Within DFT-HSE06, Mn₂TiWO₆ (P1) is found to have a computed electronic band gap of 1.66 eV.
K₂Si₂B₆O (R-3m) was studied in DFT-HSE06, where its computed electronic band gap equals 3.23 eV.
K₂SnSi₃O₉ (R3) was studied in DFT-r2SCAN, where its computed electronic band gap equals 4.86 eV.
Within DFT-r2SCAN, Na₂SnTeO₆ (P2₁/c) is found to have a computed electronic band gap of 2.07 eV.
Within r2SCAN+U, CdInSnMoO₆ (R3) is found to have a computed electronic band gap of 0.99 eV.
delafossite CuScO₂ (R-3m) was studied in DFT-r2SCAN, where its computed electronic band gap equals 2.47 eV. Experimentally, it has an optical gap of 3.88 eV (3-layer polytype, powder, UV-vis absorption spectra).
In₂Se₃ (P-3m1) was studied in r2SCAN+rVV10, where its computed electronic band gap equals 0.28 eV. As measured, In2Se3 (α) has a band gap of 1.2 eV.
Within r2SCAN+rVV10, AgNbSiS4 (Pnma) is found to have a computed electronic band gap of 0.45 eV.
Within DFT-r2SCAN, Ga₃WN₅ (P3m1) is found to have a computed electronic band gap of 0.00 eV.
Within r2SCAN+rVV10, MnSc₂HfSe₆ (R3) is found to have a computed electronic band gap of 1.05 eV.
Within DFT-r2SCAN, full-Heusler Fe₂VSi is found to have a computed electronic band gap of 0.00 eV.
Within DD-r2SCANH with spin-orbit coupling, Li₅CuO₃ (Cccm) is found to have a computed electronic band gap of 4.50 eV.